DFT results

Within HSEsol, Hf₂RuAl₃ intermetallic (space group P6₃/mmc, #194) (+1.2% uniaxial strain along [11-20]) is found to have a calculated E_gap of 0.0 eV.

the calcium lead telluride CaPb₂Te₃ (space group P3̄m1, #164) was studied in GGA-PBEsol, where its θD from the mean sound velocity equals 193.3 K.

Within r2SCAN+D3(BJ), C₈H₆Se₂ (space group P2₁/c, #14) (at 3 GPa) is found to have a directional harmonic mean hole mass ⟨1/mh*⟩⁻¹ of 1.565 m_e.

Within r²SCAN, Y2Si2O7 (space group Fd-3m) (-0.5% uniaxial strain along [110]) (remark: doubtful) is found to have a directional harmonic mean hole mass ⟨1/mh*⟩⁻¹ of 1.492 m_e.

Nb₃Ta₂Mo₂ intermetallic (space group R3̄m, #166) was studied in HSE, where its ΔHf equals -0.1 eV atom⁻¹.

SrMg₂Sb₂O₈ (space group P3̄, #147) was studied in r²SCAN, where its volume equals 17 Å³ per atom.

Cr3Ru (space group Cmcm) was studied in GGA-PBEsol (remark: doubtful), where its ΔHf equals 0.1 eV atom⁻¹.

Within r²SCAN, the hafnium zirconium nitride HfZr₄N₅ (space group I4/mmm, #139) (+1.2% biaxial strain in the (001) plane) is found to have a volume of 12 Å³ per atom.

Within MS-PBEl, WNi₂ intermetallic (space group Cmcm, #63) (+2% biaxial strain in the (001) plane) is found to have a D(E) averaged from about 0.2 eV below to about 0.2 eV above EF of 0.735 states/eV per atom.

Within GGA-PBEsol, Co₂Pt₂Ni intermetallic (space group Imm2, #44) is found to have a volume of 12 Å³ per atom.

Within r²SCAN, cupric chromate (space group Cmcm, #63) is found to have a net magnetization of 0.2 μB per atom.

CaPb2Hf3O9 (space group Cmmm) (at 4.5 GPa) was studied in evGW@r2SCAN, where its calculated minimum direct energy gap equals 4.268 eV.

Within LDA, the barium aluminum gallium oxide BaAl₂Ga₂O₇ (space group P6₃/m, #176) (at 4.5 GPa) is found to have a calculated E_gap of 4.2 eV.

Within HSE06+D3(BJ), Sn₃TeSe₅ (space group R3, #146) is found to have a calculated E_gap of 0.9 eV.

B2 PdIn (+1.2% biaxial strain in the (110) plane) was studied in GAM, where its D(E) averaged from about 0.2 eV below to about 0.2 eV above EF equals 0.346 states/eV per atom, its mean Fermi speed equals 10.17 10⁵ m/s, its total energy per atom referenced to zero strain equals 2.924 meV per atom and its mean in-plane stress (negative in compression) equals 2.337 GPa.

Within GGA-PBEsol, GaFe (space group Pm-3m) is found to have a D(E) averaged from about 0.4 eV below to about 0.4 eV above EF of 1.110 states/eV per atom, a degree of spin polarisation around EF of -57.50 %, a VRH shear modulus G of 90.97 GPa, an E_VRH of 237.1 GPa, a highest Gamma-point phonon wavenumber of the calculated cell of 265.7 1/cm and a maximum local spin moment of 0.688 μ_B.

the bismuth chromium chloride BiCrCl₆ (space group C2, #5) (on the lattice of BiCrBr6) was studied in r2SCAN+rVV10, where its average nearest-neighbor distance equals 2.424 Å and its average first-shell bond length around the Cl site equals 2.379 Å.

Within HSE, the lead cadmium selenide PbCdSe₂ (space group P3m1, #156) (at 6 GPa) is found to have an electron effective mass m* of 0.69 m_e.

Within LDA, SbSO (space group I4/mmm, #139) (at 6 GPa) is found to have a D(E) averaged from about 0.2 eV below to about 0.2 eV above EF of 0.118 states/eV per atom.

Within r²SCAN, strontium zirconium trioxide (space group R3̄, #148) is found to have a VRH shear modulus G of 52.33 GPa, an E_VRH of 137.8 GPa, an elastic stiffness c11 of 237.2 GPa, an elastic stiffness c12 of 123.0 GPa and an elastic stiffness c13 of 72.41 GPa. Experimentally, SrZrO3 (perovskite, Pnma) has a Young's modulus of 169.5 GPa (ceramic, pressureless sintered, nanoindentation).

cadmium metastannate (space group R3̄, #148) (at 10 GPa) was studied in HSE, where its a equals 5.406 Å, its cell parameter along the c axis equals 14.60 Å, its density equals 7.529 g/cm³, its average nearest-neighbor distance equals 2.052 Å and its average distance from the Cd site to its 6 nearest neighbors equals 2.299 Å. Measurements on CdSnO3 (R-3) at ambient pressure find a = 5.453, c = 14.96 Å. Measurements on CdSnO3 (perovskite type, Pnma) at ambient pressure find a density of 7.615 g/cm³ (X-ray cell volume).

Within optB88-vdW, TiVRh intermetallic (space group P2/c, #13) (at 10 GPa) is found to have a D(E) averaged from about 0.4 eV below to about 0.4 eV above EF of 0.993 states/eV per atom.

Within HSE, ScRhSnAl₄ intermetallic (space group P4/mmm, #123) (-1% biaxial strain in the (100) plane) is found to have a D(E) averaged from about 0.2 eV below to about 0.2 eV above EF of 0.252 states/eV per atom, a total energy per atom referenced to zero strain of 2.528 meV per atom and a mean in-plane stress (negative in compression) of -2.334 GPa.

Within MACE-MPA-0 (machine-learned potential), Mn₂Co₃Zn intermetallic (space group P3̄m1, #164) is found to have a minimum optical phonon frequency ω_min at the Γ point (imaginary modes negative) of 89.28 1/cm.